Ga2AlInAs3Sb (Cm) by evGW0@r2SCAN => theoretical band gap 1.1 eV
Ca₆SeS₅ (C2/m) by DFT (r2SCAN) (remark: doubtful) => me* 0.42 m_e
Sr₂Pd (Fm3̄m) by MACE-MPA-0 (machine-learned potential) => bulk modulus 25 GPa
K2NiF4-type Ca₂SiO₄ (I4/mmm), biaxially strained by +1% in the (100) plane by BEEF-vdW => average volume per atom 11 Å³/atom; vs lab value: unstrained Ca2SiO4 (P21/c): volume = 12.38 Å³/atom (diffraction)
Hf₃Ti₂In (Cmmm), P = 1.5 GPa by DFT (r2SCAN) => average volume per atom 20 Å³/atom
Mg₃Hg₃Se₅Te (P3m1) by hybrid DFT (HSE06) => me* 0.08 m_e
Mg₂CdZn₃Te₆ (P3m1) by mTASK => harmonic average of the effective mass of holes over crystal directions 0.418 m_e
PtCu₃ (Pm3̄m), +3% [110] uniaxial strain by hybrid DFT (HSE06) => theoretical band gap 0.0 eV; vs lab value: unstrained PtCu3 (ordered L1_2, Pm-3m): band gap = 0 eV (metallic, no gap)